Calculations on Sn_In (next to 2 As and 2 P) in In3Ga3PAs5 [Pm, #6] (on 1 of 6 sublattice sites) with AM05 (remark: doubtful: it includes the strain energy of another functional's geometry) yield a ΔE_sub of 0.86 eV.
With OFR2, we obtain for the (1 0 0) Ta2Co2Al surface [P4/mbm, #127] (13.6 Å thick) a work function of 4.15 eV.
Calculations on the (1 1 0) NbV2Mo surface [P4/mmm, #123] (6.5 Å thick) with r²SCAN yield a specific surface energy of 2.61 J m⁻².
With vdW-DF-cx, we obtain for the (1 1 0) Sc4AsSe4 surface [I4/m, #87] (18.0 Å thick) a specific surface energy of 1.13 J m⁻².
Calculations on Hf8Co4Sn3Sb [Cm] with r²SCAN yield a heat of formation of -0.37 eV/atom.
With GGA-PBEsol, we obtain for Mn2PAs [Pmn21] a net magnetic moment μ of 0.72 Bohr magnetons per atom.
With SevenNet-0 (machine-learned potential), we obtain for a neutral Sc vacancy (site 1 of 3) in Y3Sc5N8 [C2/m] (32-atom cell, from the pure elements) an E_f of 7.83 eV.
With HSE, we obtain for Nb_Mo in La2MoO6 [P21/c, #14] (on 1 of 4 sublattice sites) a calculated largest eigenvalue gap in the neighborhood of the Fermi level of 2.982 eV, a calculated ε(lowest unoccupied) − ε(highest occupied) of 0.860 eV, a net μ_spin per cell of 1 Bohr magnetons and a largest local magnetic moment (spin contribution) of 0.293 Bohr magnetons. Experiment gives undoped La2MoO6 (I-42m) a band gap of 3.65 eV (powder, absorption edge from reflection spectrum).
Calculations on NbRh3 [Pm-3m] with vdW-DF-cx yield a density of electronic states g(E) within roughly 0.4 eV on either side of the Fermi level of 0.644 states/eV per atom.
Calculations on Zr10NiSnSb4 [C2, #5] with HISS yield a density of electronic states g(E) within roughly 0.4 eV on either side of the Fermi level of 0.567 states/eV per atom.
With r²SCAN, we obtain for the (1 0 0) HfTiNi2Si2 surface [Pmn21, #31] (5.5 Å thick) a specific surface energy of 2.63 J m⁻².
Calculations on Fr3K2AgP2 [R-3m, #166] with HSE yield a calculated band gap of 1.32 eV.
Calculations on the (1 0 0) Mn4RhCo3 surface [I4/mmm, #139] (10.1 Å thick) with r²SCAN+rVV10 yield a specific surface energy of 2.60 J m⁻².
Calculations on V_Ti× in TiSi4C5 [I-4, #82] (supercell of 40 atoms) with GGA-PBEsol yield a net μ_spin per cell of 2 Bohr magnetons and a largest local magnetic moment (spin contribution) of 0.258 Bohr magnetons.
With r²SCAN, we obtain for the (110) surface of RbKS [Pnma] (10.6 Å film) a VBM depth below vacuum of 3.12 eV.
With r²SCAN, we obtain for Cu2Al3 [P-3m1, #164] an a-axis length of 4.102 Å and a unit cell dimension c of 4.994 Å. Experimentally, it has a = 4.106, c = 5.094 Å (powder).
Calculations on the (0 1 0) Sc5As4Se surface [Immm, #71] (10.8 Å thick) with r²SCAN yield a work function of 3.75 eV.
Calculations on Sc4CSe2S [Cmmm] with HISS yield a calculated band gap of 0.00 eV.
With r²SCAN, we obtain for V_Sn× (site 4 of 6) in Sn6GeSi5 [P3m1, #156] (supercell of 36 atoms) a mean outward relaxation of the nearest neighbours around the defect of -0.679 Å and a displacement d_max of the most displaced host atom of 2.395 Å.
With r²SCAN, we obtain for Au_Pt (next to 4 Co, 4 Ni and 4 Pt) in CoPt2Ni2 [I4mm, #107] (on 1 of 10 sublattice sites) a ΔE_sub of 0.68 eV.
With HSE, we obtain for the (1 1 0) Hf2MoPd surface [Fm-3m, #225] (4.6 Å thick) (remark: doubtful) a density of electronic states g(E) within roughly 0.2 eV on either side of the Fermi level of 0.515 states/eV per atom.
Calculations on Zr_Al× in Zr3CoPtNiAl3 [P3, #143] (supercell of 27 atoms) with GGA-PBEsol yield a density of electronic states g(E) within roughly 0.4 eV on either side of the Fermi level of 0.604 states/eV per atom.
Calculations on InAl5Te3Se3 [Cm] with rev-vdW-DF2 yield a mean atomic volume of 29.2 A^3/atom.
Calculations on LaCu2InGe [P4/nmm, #129] with GAM yield a calculated band gap of 0.00 eV.